DFT results

r2SCAN predicts that Hf7SnO15 in P21 has a volume of 12 Å³ per atom.

r2SCAN+rVV10 gives NaTlBi2Ti2O8 in P21, #4 a volume of 14 Å³ per atom.

r2SCAN predicts that LiNi5O6 in C2/m, #12 has a volume of 9 Å³ per atom.

r2SCAN+rVV10 gives La2SnO in P4/nmm, #129 a volume of 26 Å³ per atom.

r2SCAN gives Sm2Zr2O5SeS in C2/m a volume of 18 Å³ per atom.

HSE06 gives V2O5 in C2/m, #12 a volume of 14 Å³ per atom. Measurements on V2O5 (Pmmn) find a volume of 12.91 Å³/atom (diffraction).

r2SCAN predicts that CuGePS in Pca21 has a volume of 19 Å³ per atom.

r2SCAN predicts that Hf3Si3SbAs2 in C2/m has a volume of 18 Å³ per atom.

PBE0 predicts that TlNbO4 in P2/c has a volume of 13 Å³ per atom.

r2SCAN+rVV10 gives Ca3PbSnAs2Se2 in P-3m1 a volume of 27 Å³ per atom.

r2SCAN predicts that Ge2SiO6 in P42/mnm, #136 has a volume of 9 Å³ per atom.

r2SCAN predicts that fluorite-type ScH2 (no spin) has a volume of 9 Å³ per atom. Experiment gives ScH2 (Fm-3m) a volume of 9.12 Å³/atom (diffraction).

r2SCAN gives LaAc4Ni2Pd2In in P2/m, #10 a volume of 28 Å³ per atom.

r2SCAN+rVV10 predicts that Al2Te2S in Cc, #9 has a volume of 29 Å³ per atom.

r2SCAN predicts that Ba2Sn3O8 in C2/m has a volume of 16 Å³ per atom.

r2SCAN predicts that VCu4 in I4/m (no spin) has a volume of 12 Å³ per atom.